Calculations on Ge3Si5 (Pmm2, #25) ((001) plane strained biaxially by +3%) with revPBE yield a calculated band gap of 0.00 eV.
With r2SCAN+SOC, we obtain for PbZnTe2 (I4/mcm, #140) (under 4 GPa) a calculated band gap of 0.00 eV.
Measurements on unstrained GaN (wurtzite, P63mc) find a band gap of 3.4 eV (optical). With GGA-PBE, we obtain for gallium(III) nitride (P6_3/mmc, #194) (cell parameters taken from AlN) a calculated band gap of 1.95 eV.
With GGA-PBEsol, we obtain for HfZr5N6 (C2/m, #12) (+4.5% [010]/[001] shear strain) a calculated band gap of 0.00 eV.
Calculations on Si3GeO8 (C2, #5) (+3.38% [010]/[001] shear strain) with GW (G₀W₀@PBE) yield a calculated band gap of 8.05 eV.
Experiment gives unstrained AlP (F-43m) a band gap of 2.45 eV (300 K, indirect). With HSE06@PBE, we obtain for cubic aluminium phosphide ((110) plane strained biaxially by -2%) a calculated band gap of 2.06 eV.
As measured, unstrained LaGaO3 (orthorhombic perovskite, Pnma) has a band gap of 4.4 eV. Calculations on rhombohedral lanthanum gallate (R-3c, #167) (+0.75% [0001] uniaxial strain) with r2SCAN+D4 yield a calculated band gap of 4.51 eV.
When TlI (Cmcm) is measured, the band gap is 2.8 eV. Calculations on cubic thallium(I) iodide with B3PW91 yield a calculated band gap of 2.79 eV.
Calculations on BiSbTe3 (P3m1, #156) with LDA yield a calculated band gap of 0.18 eV.
Measurements on ZnTe (F-43m) find a band gap of 2.26 eV (cubic, 300 K). Calculations on zinc telluride with r²SCAN yield a calculated band gap of 1.79 eV.
Calculations on YScInN3 (P-3m1, #164) (ordered, space group P-3m1, 33% unlike pairs) with optB88-vdW yield a calculated band gap of 0.98 eV.
With r2SCAN+rVV10, we obtain for WSTe (R3m, #160) (ordered, space group R3m, 55% unlike pairs) a calculated band gap of 0.97 eV.
When In2O3 (Ia-3) is measured, the band gap is 2.9 eV (cubic bixbyite, indirect). With WC, we obtain for cubic indium(III) oxide a calculated band gap of 0.81 eV.
With LDA, we obtain for WNbC (R3m) a calculated band gap of 0.00 eV.
With LDA, we obtain for Ni3Bi4 (C2/m, #12) (under biaxial strain of +3% in the (001) plane, other dimensions fixed) a calculated band gap of 0.00 eV.
With HSE06@PBE, we obtain for B6O (R-3m) (+1.6% uniaxial strain along [1-100], other dimensions held) a calculated band gap of 2.78 eV.
Experimentally, TlSe (I4/mcm) has a band gap of 0.74 eV (298 K). Calculations on thallium monoselenide (P6_3/mmc, #194) (starting from the NiAs-type structure) with GGA-PBE yield a calculated band gap of 0.00 eV.
Calculations on Mn6AuGaC2 (P4/mmm) (-0.5% biaxial strain in the (100) plane) with GGA-PBE yield a calculated band gap of 0.00 eV.
Calculations on double perovskite Rb2AgSbCl6 (under biaxial strain of +2.4% in the (111) plane, other dimensions fixed) with PBE0@PBE yield a calculated band gap of 3.01 eV.
In experiments on Ge2SSe (alloy, Pnma), the band gap is 1.38 eV (polarised absorption and photoreflectance). Calculations on Ge2SSe (Pmc2_1, #26) with HSE06 yield a calculated band gap of 1.54 eV.
With r2SCAN0, we obtain for BaCaZr2O6 (P4/mmm) a calculated band gap of 5.93 eV.
In experiments on YTaO4 (P2/c), the optical gap is 5.1 eV (at an unstated temperature, from absorption and luminescence, on a powder). Calculations on M'-yttrium tantalate (under 5 GPa) with GGA-PBE yield a calculated band gap of 4.01 eV.
With PBE0, we obtain for InGa2Al3N6 (P3m1, #156) ((10-10) plane strained biaxially by -0.8%) a calculated band gap of 3.17 eV.
With GGA-PBEsol, we obtain for Mg3Zn2O5 (R-3m, #166) a calculated band gap of 2.38 eV.
Calculations on CuAl3 (Pm-3m) with GGA-PBE yield a calculated band gap of 0.00 eV.
Calculations on GeSi7 (R3) (-4.5% biaxial strain in the (0001) plane) with GGA-PBEsol yield a calculated band gap of 0.00 eV.
Calculations on Ga5Sb4Bi (I-4m2, #119) with GGA-PBE yield a calculated band gap of 0.00 eV.
With revPBE, we obtain for Sr2LaNbO6 (P4/mmm, #123) a calculated band gap of 0.00 eV.
In the lab, unstrained AlPO4 (phase not stated) shows an optical gap of 8.1 eV. Calculations on berlinite (AlPO4) (P3121) (on the lattice of GaPO4) with GGA-PBEsol yield a calculated band gap of 5.70 eV.
Calculations on Pd4ZnPb (P-6m2, #187) with optB88-vdW yield a calculated band gap of 0.00 eV.
With r²SCAN, we obtain for MnFePdNi9 (Amm2, #38) a calculated band gap of 0.00 eV.
With GGA-PBE, we obtain for Ti5Nb (Pmm2, #25) (under biaxial strain of -3% in the (001) plane, other dimensions fixed) a calculated band gap of 0.00 eV.